[LDA] MoSeTe, sheet, under an in-plane biaxial strain of +3.6%: mean electron mass = 0.47 m_e
[PBEsol] ordered W0.5Mo0.5O3, sheet, under an in-plane biaxial strain of -1.5%: energy relative to the unstrained cell = 6.898 meV/atom, mean in-plane stress, positive in tension = -3.698 N/m
[PBEsol] SnGeSi2O8 [P1], +2.4% biaxial strain parallel to (001), zero out-of-plane strain: mean electron mass = 0.65 m_e
[r²SCAN+rVV10] WP2 [Pa-3] (remark: doubtful: it includes the strain energy of another functional's geometry): energy of formation = 0.38 eV/atom
[LDA] SrPbF4 [P4/mmm]: computed band gap = 4.03 eV
[PBEsol] GeFe2O4 [Fd-3m], +2.4% biaxial strain parallel to (110), zero out-of-plane strain (remark: doubtful): energy relative to the unstrained cell = 14.29 meV/atom
[r2SCAN] Cr2MoN3 [P-62c] (remark: doubtful: it includes the strain energy of another functional's geometry): energy of formation = -0.52 eV/atom
[PBEsol] SnSi2CGe2 [Imm2]: energy of formation = 0.36 eV/atom
[MACE-MPA-0 (machine-learned potential)] Pb2TiHfO6 [Pmm2]: lowest optical phonon at the zone centre (negative if imaginary) = -48.25 cm⁻¹
[HSE06+D3(BJ)] InAlPAs [R3m], shear strain of +4.5% between the [1-100] and [0001] directions: computed band gap = 1.36 eV
[PET-MAD-S 1.6 (machine-learned potential)] SrCaPI [P4/mmm]: energy of formation = -1.43 eV/atom
[PBE+D3(BJ)] SnZnO2 [P4mm], under an applied pressure of 1 GPa: lattice constant a = 3.897 Å, lattice constant c = 16.23 Å, density = 5.824 g/cm³, mean distance to the nearest neighbour = 2.101 Å, shortest distance from Zn to its first shell of neighbours = 1.991 Å, longest distance from Zn to its first shell of neighbours = 2.028 Å
[PET-OMat-S (machine-learned potential)] CoNi2Si6 [Immm], +1% uniaxial strain along [100]: volume = 13.1 Å³/atom
[LDA] CdSiNCl [P3m1]: energy of formation = -0.23 eV/atom
[PBE] Sr2TiRuO6 [P4/mmm]: energy of formation = -2.50 eV/atom
[r²SCAN+D4] AlN, under an applied pressure of 6 GPa: computed smallest direct gap = 5.186 eV; vs experiment: AlN (P63mc) at ambient pressure: band gap 6.28 eV
[PBEsol] ThAu2Al2 [P4/nmm], biaxial ε_∥ = -0.75%, (110) plane: volume = 19.6 Å³/atom
[rev-vdW-DF2] ordered SnS0.5Se0.5 [Amm2], biaxial ε_∥ = -1.5%, (001) plane (remark: doubtful: the gap is so narrow that the bands may be crossed or inverted): computed band gap = 0.06 eV
[r2SCAN] MnP-type NiSi [Pnma], at 12 GPa: volume = 11.2 Å³/atom; vs experiment: NiSi (Pnma) at ambient pressure: volume 12.10 Å³/atom (diffraction)
[r²SCAN0] Sc2InGaO6 [P-3m1], +2% biaxial strain parallel to (0001), zero out-of-plane strain: computed band gap = 4.47 eV
[LAK] CoNiCuAl3 [Amm2]: density of states within about 0.2 eV of the Fermi level = 0.385 states/eV per atom
[optB88-vdW] SnWS2Se2 [P3m1]: density of states within about 0.2 eV of the Fermi level = 0.285 states/eV per atom
[PBE+D3(BJ)] HfSnS4 [C2/m], on the lattice of TiSnS4: density of states within about 0.4 eV of the Fermi level = 0.098 states/eV per atom
[PBEsol] TiTaO4 [Cmmm]: longest distance from Ti to its first shell of neighbours = 2.011 Å